DFT results

HSE06 gives Co5AlIn2 (I4/mmm, No. 139) a net spin moment of 1.10 Bohr magnetons per atom. rigid-ion Morse (force field) predicts that alpha-quartz SiO2 (P3221) has a V/N of 12.7 Å³ per atom. Experimentally, it has a volume of 12.55 Å³/atom (diffraction). PBEsol predicts that Cd2GeSe4 (I-4, No. 82) has a VRH shear modulus G of 17.45 GPa, a Young's modulus (Voigt–Reuss–Hill average) of 44.81 GPa, an elastic tensor component C11 of 54.80 GPa, an elastic tensor component C12 of 35.27 GPa and an elastic tensor component C13 of 24.50 GPa. HSEsol predicts that TiVW2 (F-43m, No. 216) (remark: without LO-TO splitting) has a maximum zone-center phonon frequency (no LO-TO splitting) of 287 cm⁻¹. mBJ gives NiRe2O8 (P-3m1, No. 164) ((0001) plane strained biaxially by +3%) a largest atomic spin magnetic moment of 1.830 μ_B. rVV10 gives GeSc2STe3 (R3m) (+0.5% biaxial strain in the (0001) plane) (remark: without LO-TO splitting) a maximum zone-center phonon frequency (no LO-TO splitting) of 263 cm⁻¹. r2SCAN predicts that Al3P2As (P-4m2, No. 115) (external pressure of 2 GPa) has a change in cell volume of -2.196 %. PET-OMat-S (machine-learned potential) gives Zr3Al3Si2C4 (P-3m1) a V/N of 13.7 Å³ per atom. PET-OMAD-S (machine-learned potential) predicts that WVSiGe3 (Cm) has a VRH shear modulus G of 129.8 GPa, a Young's modulus (Voigt–Reuss–Hill average) of 310.6 GPa, an isotropic Poisson ratio (VRH) of 0.196, a longitudinal wave velocity of the polycrystalline aggregate of 6.046 km/s, a transverse wave speed cT in a polycrystalline solid of 3.716 km/s and a Debye temperature from elastic constants of 504.8 K. LDA predicts that YNi4Sn (Cmmm) has a density of states within about 0.4 eV of the Fermi energy of 0.783 states/eV per atom. PET-OMat-S (machine-learned potential) predicts that Zn5SSe4 (I-4, No. 82) has a lowest zone-centre optic mode frequency (negative when imaginary) of 75.42 cm⁻¹, a direction-averaged lattice contribution to the thermal conductivity at 300 K of 12.57 W/(m K), a lattice contribution to the thermal conductivity normal to the c axis at 300 K of 12.74 W/(m K), a phonon thermal conductivity along the c-axis at 300 K of 12.22 W/(m K) and a Tr(κL)/3 at 300 K with zero isotopic mass variance of 13.01 W/(m K). HSE06 predicts that Ga3AlN4 (R3m) has a theoretical bandgap energy of 3.45 eV. In the lab, Al0.25Ga0.75N (alloy, amorphous) shows an optical gap of 4.1 eV (film, from transmission cutoff near 300 nm, UV-visible transmission). optB88-vdW predicts that Zr6Ta3Ir2Rh (Cmmm, No. 65) ((100) plane strained biaxially by +2.25%) has a density of states within about 0.4 eV of the Fermi energy of 0.903 states/eV per atom. r2SCAN gives Ca2MgCdO4 (Cmmm) a conduction-band effective mass of 0.29 mₑ. r2SCAN+rVV10 predicts that MgZnSi (F-43m, No. 216) has a formation enthalpy of 0.00 eV atom⁻¹. PET-OMat-S (machine-learned potential) gives Ni4Sn5Ge3 (P-43m) (+2.4% uniaxial strain along [001], other dimensions held) a total energy per atom referenced to zero strain of 3.904 meV atom⁻¹ and a uniaxial stress σ (positive in tension) of 2.692 GPa. r2SCAN+rVV10 gives Ba2CoSi (R3m, No. 160) a density of states within about 0.2 eV of the Fermi energy of 1.107 states/eV per atom and a ⟨vF⟩ of 2.324 10⁵ m/s. SOGGA gives Ga2AlBN4 (P-42m, No. 111) an elastic tensor component C13 of 172.0 GPa, an elastic tensor component C33 of 331.8 GPa, an elastic tensor component C44 of 187.9 GPa, an isotropic Poisson ratio (VRH) of 0.247, a Vickers hardness predicted by an empirical model of 21.05 GPa and a longitudinal wave velocity of the polycrystalline aggregate of 9.034 km/s. PBEsol gives Ba2SrO3 (Cmcm) (at 4.5 GPa) a total (electronic + ionic) dielectric constant of 18.1. r2SCAN predicts that NbRuSi (P-6m2, No. 187) has a lowest zone-centre optic mode frequency (negative when imaginary) of 129.1 cm⁻¹. SOGGA predicts that Ti4CN2 (I-4m2, No. 119) has a theoretical bandgap energy of 0.00 eV. PBEsol predicts that C38-type MnAlGe has a density of states within about 0.4 eV of the Fermi energy of 0.564 states/eV per atom, a spin polarisation of the electronic states near the Fermi level of -40.58 % and a largest atomic spin magnetic moment of 1.767 μ_B. Experiment gives it an ordered moment of 1.7 μB (Cu2Sb type, for Mn, M(I) site). HSE06 gives MgCd7O8 (P3m1) a theoretical bandgap energy of 1.47 eV. r2SCAN predicts that Al2PSb (P3m1) (+1.5% uniaxial strain along [11-20]) has a V/N of 24.9 Å³ per atom. HSEsol gives Ti4Fe (I4/m, No. 87) a theoretical bandgap energy of 0.00 eV. HSE06 gives Pt5Ag3 (Cmmm, No. 65) a lowest zone-centre optic mode frequency (negative when imaginary) of 74.20 cm⁻¹. BEEF-vdW predicts that SO3 (P21/c, No. 14) (sheared by +4.5% between the [001] and [010] axes) has a total energy per atom referenced to zero strain of 0.570 meV atom⁻¹ and a σ_shear of 0.281 GPa. N12 gives Sr2Zn2In2GaSn3 (C2, No. 5) a formation enthalpy of -0.26 eV atom⁻¹. PBEsol gives BeHgGeS4 (I-4) a V/N of 20.4 Å³ per atom. HISS predicts that Rh3AsP (I212121, No. 24) ((100) plane strained biaxially by +2.4%) has a theoretical bandgap energy of 0.00 eV. optB88-vdW gives Ru3LiSi2 (P4/mmm, No. 123) a density of states within about 0.2 eV of the Fermi energy of 0.716 states/eV per atom. Tersoff (force field) gives BeO (Pm-3n, No. 223) a lowest zone-centre optic mode frequency (negative when imaginary) of 256.7 cm⁻¹.